First-principles data

Formula	Symmetry	Case	experiment	Theory	Remark	Result
LiTl2InF6	No. 225	-	-	PBEsol	-	computed band gap 3.97 eV
ordered Sc0.25Ga0.25Al0.5N	No. 156	-	-	PBEsol	-	volume per atom 11.6 Å^3/atom
NbSn2O6	P-3m1	-	-	PBE	-	ρ_calc 6.963 g/cc; average nearest-neighbor distance 2.161 Å; lattice constant a 3.576 Å; cell length c 9.180 Å; average distance from the Sn site to its 8 nearest neighbors 2.268 Å
SnC	No. 186	-1.5% uniaxial strain along [1-100]	-	PBEsol	-	electron effective mass 0.09 m₀
MnS	No. 166	-	MnS (α, Fm-3m): ordered moment 5 μB (for Mn, low temperature, neutron diffraction)	PBEsol	-	maximum local spin moment 4.040 Bohr magnetons
alpha-ZrSi	Pnma	-1.5% biaxial strain in the (001) plane	-	PBEsol	-	electronic density of states near the Fermi level (within about 0.2 eV) 0.279 states/eV per atom; strain energy 8.249 meV/atom; average in-plane normal stress (+ tensile, − compressive) -5.234 GPa
2H-WS2	-	-	band gap 1.32 eV (indirect, bulk)	B3LYP	-	computed band gap 2.00 eV
K3RbSeO4	R3m	-	-	MACE-MPA-0 (machine-learned potential)	without LO-TO splitting	top zone-centre optical mode 716 1/cm
ordered In0.8Al0.2P0.4Sb0.6	No. 44	-1% biaxial strain in the (001) plane	-	r2SCAN	-	volume per atom 29.6 Å^3/atom
Zn2SeTe	P3m1	at 2 GPa	ZnSe0.5Te0.5 (alloy, F-43m) at ambient pressure: band gap 2.3 eV	GLLB-SC	-	computed band gap 1.20 eV
PbFe2TiO6	R3	on the lattice of PbFe2SnO6	-	PBE	-	average nearest-neighbor distance 2.009 Å; average distance from the Ti site to its 6 nearest neighbors 2.023 Å
ordered Ga0.2Al0.8P	No. 44	+0.5% uniaxial strain along [010]	-	PBE+D3(BJ)	doubtful	electron effective mass 0.34 m₀
ZrCrN2	No. 123	-	-	PBE	-	electronic density of states near the Fermi level (within about 0.2 eV) 0.369 states/eV per atom; Fermi-surface average of vF 5.469 10⁵ m/s; spin polarisation of the electronic states near the Fermi level 27.32 %; VRH shear modulus G 147.0 GPa; Young's modulus (Voigt–Reuss–Hill average) 362.5 GPa; C11 436.0 GPa
HgCdOSe	No. 156	-	-	MACE-MPA-0 (machine-learned potential)	-	volume per atom 22.9 Å^3/atom
Sr2ZrSnO6	I4/m	+0.8% uniaxial strain along [001]	-	MACE-MPA-0 (machine-learned potential)	-	strain energy 0.692 meV/atom; σ_uniaxial (tensile > 0) 1.950 GPa
Y2SSe2	No. 187	+2% biaxial strain in the (0001) plane, other dimensions held	-	HSE06@PBE	-	computed minimum direct band gap 2.586 eV
PbCrSi	No. 5	-	-	PBEsol	-	electronic density of states near the Fermi level (within about 0.2 eV) 0.753 states/eV per atom; spin polarisation of the electronic states near the Fermi level 13.89 %; maximum local spin moment 2.127 Bohr magnetons
BaFe2O4	No. 182	-	-	PBEsol	-	net spin moment 0.00 μB per atom
Sr2TiZrO6	P4/mmm	at 4.5 GPa	-	PBEsol	-	volume per atom 12.7 Å^3/atom
6H-SiC	No. 186	started as P63mc	volume 10.36 Å³/atom (6-layer polytype, diffraction)	PET-OMAD-S (machine-learned potential)	-	volume per atom 10.3 Å^3/atom
InSb3Se6	-	sheet	-	PBEsol+D3(BJ)	doubtful	E_vac − E_CBM 4.73 eV
ordered FeS0.75Te0.25	No. 99	-	-	PBE+D3(BJ)	-	computed band gap 0.00 eV
TiSiC2	No. 156	-	-	revPBE	-	electron effective mass 0.75 m₀
Bi2ScSbSe2Te4	-	free-standing 2D crystal, +6% biaxial strain in its plane	-	HSE06	doubtful	VBM depth below vacuum 6.16 eV